{"compound": "Au4InBi", "space_group": "No. 216", "method": "r²SCAN", "mass density [g/cc]": 14.70, "energy relative to the most stable decomposition products [meV/atom]": 81, "E_coh [eV per atom]": 3.08, "electronic DOS g(EF) [per eV per atom]": 0.32}
{"compound": "K4PbO3", "space_group": "No. 2", "experiment": "K4PbO3 (Pbca): volume = 21.81 Å³/atom (diffraction)", "method": "GGA-PBEsol", "average volume per atom [Å³/atom]": 23}
{"compound": "YScSnI2", "space_group": "No. 10", "method": "r²SCAN", "magnetization M [μ_B/atom]": 0.0}
{"compound": "AgTaXe2I6", "space_group": "Fm-3m", "method": "HSE06", "average volume per atom [Å³/atom]": 41}
{"compound": "BaPN2I", "space_group": "C2221", "method": "r2SCAN+rVV10", "mass density [g/cc]": 5.24, "E_coh [eV per atom]": 4.51}
{"compound": "La2RuVO6", "space_group": "P21/c", "method": "r²SCAN", "mass density [g/cc]": 7.17, "energy relative to the most stable decomposition products [meV/atom]": 141, "E_coh [eV per atom]": 6.44}
{"compound": "potassium beryllium fluoroborate", "space_group": "No. 155", "system": "wavelength: 1064", "experiment": "size of the birefringence = 0.088 (at 400 nm, optically negative)", "method": "crystal optics for second-harmonic generation (r2SCAN's bands, shifted to HSE06's gap)", "Δn at 1064 nm": 0.073, "shortest phase-matched second-harmonic wavelength [nm]": 161}
{"compound": "Ba4Zn2Fe2O9", "space_group": "C2", "system": "transition: Néel", "method": "r2SCAN fit to orders", "Weiss temperature θ from a fit to spin-configuration energies [K]": -1010, "spin-wave bandwidth (total-energy mapping method) [meV]": 92, "magnon velocity from energy mapping [km s⁻¹]": 37.9}
{"compound": "MnFe2F9", "space_group": "No. 123", "method": "GGA-PBE", "computed electronic band gap [eV]": 0.0}
{"compound": "GdNiSb", "space_group": "No. 216", "method": "r²SCAN", "compression modulus [GPa]": 95}
{"compound": "Sm3Os", "space_group": "No. 62", "method": "r²SCAN", "remark": "4f moments left out", "magnetization M [μ_B/atom]": 0.0}
{"compound": "Fe4AlCr3O12", "space_group": "No. 155", "method": "r2SCAN+U", "magnetization M [μ_B/atom]": 0.0}
{"compound": "lanthanum dodecaboride", "space_group": "No. 225", "method": "GGA-PBE", "mass density [g/cc]": 4.02, "energy relative to the most stable decomposition products [meV/atom]": 121, "E_coh [eV per atom]": 6.28, "electronic DOS g(EF) [per eV per atom]": 0.09}
{"compound": "K2LiNbO4", "space_group": "I-4", "method": "r²SCAN", "mass density [g/cc]": 3.10, "energy relative to the most stable decomposition products [meV/atom]": 26, "E_coh [eV per atom]": 5.08}
{"compound": "Mg3Au", "space_group": "No. 139", "method": "PET-MAD, harmonic (on a structure that the potential relaxed and DFT didn't)", "minimum optical mode frequency at Γ from a machine-learning force field (MLFF, imaginary modes negative) [1/cm]": 102, "maximum phonon frequency at Γ from a machine-learned interatomic potential (no NAC) [1/cm]": 290, "minimum phonon frequency over cell-doubling q-points with a machine-learned interatomic potential (negative values denote imaginary frequencies) [1/cm]": 17, "frequency of the most unstable phonon mode with a machine-learned interatomic potential (negative, or 0 if all modes are stable) [1/cm]": 0, "MLIP maximum phonon frequency [1/cm]": 330, "first moment of the normalised phonon DOS from a machine-learned potential [1/cm]": 178}
{"compound": "PrMgCu2", "space_group": "No. 166", "method": "r²SCAN", "formation energy per atom [eV per atom]": -0.1}
{"compound": "HfTaRh4B4", "space_group": "No. 1", "method": "r²SCAN", "magnetization M [μ_B/atom]": 0.0}
{"compound": "Cs2TeI6", "space_group": "Fm-3m", "method": "HSE06, on r2SCAN+rVV10's cells", "HSE06 bandgap pressure coefficient dE_g/dP [meV per GPa]": -192.3}
{"compound": "AcAuN", "space_group": "C2/m", "method": "r2SCAN+rVV10", "formation energy per atom [eV per atom]": -0.9}
{"compound": "BaCuScS3", "space_group": "No. 63", "experiment": "band gap = 2.06 eV (powder, diffuse reflection spectroscopy)", "method": "HSE06", "computed Eg^dir [eV]": 2.04, "mass density [g/cc]": 4.43}
{"compound": "ScCo", "space_group": "No. 221", "method": "r²SCAN", "compression modulus [GPa]": 101}
{"compound": "Ru3As4Te2", "space_group": "No. 14", "method": "r2SCAN+rVV10", "formation energy per atom [eV per atom]": -0.5}
{"compound": "La2MgGa2", "space_group": "P4/mbm", "method": "r²SCAN", "average volume per atom [Å³/atom]": 27}
{"compound": "sodium tantalum oxide", "space_group": "No. 161", "method": "r²SCAN", "compression modulus [GPa]": 141}